Computed values

Crystal  Symmetry  Case  Method  Remark  Result  expt.
Ag$_4$Ba$_2$InSn$_3$  P-4m2  -  PET-OMAD-S (machine-learned potential)  -  volume 25.8 Å³ per atom  -
Ba2NbMoO6  Fm-3m  at 5 GPa  LDA  not the ground state  total magnetic moment per atom 0.00 μ_B/atom  -
Br$_4$NaOOs  C2/m  -  r²SCAN+D3(BJ)  doubtful: the average over energy may be far from the value at the Fermi level itself, and can even change the other way  DOS within ~0.2 eV of E$_F$ 0.833 states/eV per atom  -
AgGa  Pm-3m  -  PBEsol  -  volume 16.8 Å³ per atom  volume = 15.94 Å³/atom (diffraction)
LaY4  R-3m  -  r²SCAN+D3(BJ)-ATM  -  volume 33.3 Å³ per atom  -
Ir$_3$V$_2$Zn  P4/mmm  at 4.5 gigapascals  PBEsol+SOC  -  DOS within ~0.2 eV of E$_F$ 0.915 states/eV per atom  -
C$_4$H$_{12}$Br$_6$O$_4$Ta$_2$  P-1  -4.5% isotropic strain within the (001) plane  SevenNet-l3i5+D3(BJ) (machine-learned potential)  doubtful: it relaxed to a cell whose proportions differ from the given one's by over 8%  elastic strain energy 6.611 meV atom⁻¹; mean in-plane normal stress in the tension-positive convention -1.793 GPa  -
BaCu$_3$O$_4$  Cmmm  -2.25% [100] uniaxial strain  PBEsol  doubtful  calculated band gap 0.00 eV  -
B$_3$Fe$_2$Os  R32  -  PBEsol  -  heat of formation -0.24 eV atom⁻¹  -
Bi$_3$Se$_4$  R-3m  -2% isotropic strain within the (0001) plane  GFN1-xTB (tight binding)  doubtful: it relaxed to a cell whose proportions differ from the given one's by over 8%  volume 25.6 Å³ per atom  unstrained Bi3Se4 (R-3m): volume = 29.67 Å³/atom (diffraction)
MnCoF6  R-3  -  PBEsol  not the ground state; without LO-TO splitting  maximum zone-center phonon frequency (no LO-TO splitting) 556 cm^-1  -
Cd$_2$MgSSe$_2$  P-3m1  -  HSE06  -  calculated direct band gap 2.029 eV; median optical excitation energy 5.679 eV  -
CaGeO$_8$Se$_2$  R-3m  in the CaGeS$_2$O$_8$ lattice  r2SCAN  -  directional harmonic mean hole mass ⟨1/m$_h$*⟩⁻¹ 1.705 m_e  -
B$_2$O$_4$Pb  Cccm  -  HSE06+BSE  -  binding energy E$_{bind}$ of the lowest momentum-direct exciton 0.591 eV; reflectance R at λ = 589 nm 13.66 %; n at 589 nm 2.172  -
S$_2$Se$_4$TaW$_2$  P3m1  at 1 gigapascals  TM  -  DOS within ~0.2 eV of E$_F$ 0.303 states/eV per atom  -
Ag$_2$SSe$_3$SiZn  Cc  -  PBEsol  -  heat of formation -0.36 eV atom⁻¹  -
Ir$_2$Pt  P-3m1  -  LDA  -  DOS within ~0.2 eV of E$_F$ 1.146 states/eV per atom; average band velocity magnitude at E$_F$ 4.850 10⁵ m/s; Voigt–Reuss–Hill shear modulus 174.5 GPa; isotropic Young's modulus in the Voigt–Reuss–Hill (VRH) scheme 452.4 GPa; c$_{11}$ 633.4 GPa; c$_{12}$ 258.3 GPa  -
Ta$_3$W  Immm  -  r2SCAN  -  volume 17.4 Å³ per atom  -
Na3AlF6  I4/mmm  at 15 GPa  PBEsol  -  calculated band gap 5.74 eV  -
Mn5Co6Zn  Cmmm  -  PBEsol  -  D$_{calc}$ 8.711 g/cm^3; nearest-neighbor distance averaged over all atoms 2.401 Å; a 3.961 Å; lattice constant b 11.88 Å; cell parameter along the c axis 5.617 Å; ⟨d⟩ from the Zn site to its 8 NNs 2.472 Å  -
Al$_2$Co$_4$MoTa  P4/mmm  +1.5% isotropic strain within the (001) plane  r2SCAN  -  DOS within ~0.2 eV of E$_F$ 0.304 states/eV per atom; spin polarization near E$_F$ 94.19 %; maximum local spin moment 1.253 μB  -
ordered Mg$_{0.8}$Zn$_{0.2}$S  R3m  +0.75% [11-20] uniaxial strain  HSE06  -  a 3.961 Å; cell parameter along the c axis 48.58 Å; D$_{calc}$ 2.424 g/cm^3; nearest-neighbor distance averaged over all atoms 2.416 Å; d$_{min}$(S–first shell) 2.349 Å; largest S–ligand distance in the first coordination shell 2.452 Å  -
NbPtS2Se2  Pm  at 4 GPa  rev-vdW-DF2  -  DOS within ~0.2 eV of E$_F$ 0.450 states/eV per atom  -
Cr$_2$GeMo  Ama2  -  revTPSS  -  DOS within ~0.2 eV of E$_F$ 0.704 states/eV per atom  -